SrUO4 in Pbcm was studied in r2SCAN, where its cell volume per atom equals 14.9 Å³/atom.
Within r2SCAN+U, Hf2TiO6 in C2/c is found to have a cell volume per atom of 10.9 Å³/atom.
AgSbTe2 in P4/mmm was studied in r2SCAN+rVV10, where its cell volume per atom equals 27.7 Å³/atom. Measurements on it find a volume of 27.91 Å³/atom (293 K, diffraction).
Within HSE06, Si3N4 in P6/m is found to have a computed VBM–CBM gap of 4.44 eV. Experiment gives Si3N4 (amorphous) a band gap of 5.0 eV (298 K).
La12MgSi5 in Immm was studied in r2SCAN, where its cell volume per atom equals 31.2 Å³/atom.
The (101) surface of Sc3ReC4 in Immm was studied in r2SCAN, where its electron work function equals 2.97 eV.
Within r2SCAN, Zr8Ru2N5 in P-3m1 (remark: the magnetic order is undecided) is found to have a largest site-resolved magnetic moment of 0.17 Bohr magnetons, a saturation magnetic polarisation J_s of 0.02 T, an absolute spin polarisation at the Fermi level of 3 % and an energy of the lowest non-ferromagnetic order relative to the ferromagnetic state of 0.0 meV per magnetic atom.
Ba4PoS3 in C2/m was studied in r2SCANh, where its computed min. direct gap equals 2.49 eV, its computed fundamental gap including spin–orbit effects equals 1.90 eV, its mass per unit volume equals 4.90 g/cc and its energy relative to competing phases equals 49 meV per atom.
Within HSE06, Cu3Mg2SbO6 in C2/m is found to have a magnetization M of 0.00 μ_B/atom.
Within r2SCAN, HfPd4PtAu4 in Cmmm is found to have a magnetization M of 0.00 μ_B/atom.
The (100) surface of UZr3C4 in I4/mmm was studied in RPBE (remark: on (100), N next to Zr, H to C), where its dissociative chemisorption energy of NH3 with fragments on neighbouring sites at the RPBE level equals -0.34 eV.
LiHf6Zr10O29N in P1 was studied in r2SCAN, where its mass per unit volume equals 7.27 g/cc and its atomization energy per atom equals 7.41 eV per atom.
Within r2SCAN, OsGe2 in C2/m is found to have a shear elastic modulus of 119 GPa and a Young's modulus of 293 GPa.
ZrFe2Si2 in I4/mmm was studied in r2SCAN, where its mass per unit volume equals 6.03 g/cc, its atomization energy per atom equals 5.43 eV per atom and its total DOS at the Fermi energy equals 0.26 per eV per atom.
BaSrAlTaO6 in F-43m was studied in r2SCAN, where its mass per unit volume equals 7.17 g/cc, its energy relative to competing phases equals 11 meV per atom and its atomization energy per atom equals 6.55 eV per atom.
Within r2SCAN, the (201) surface of Nb6CuTe in Pm-3 is found to have a surface formation energy of 1.96 J m⁻².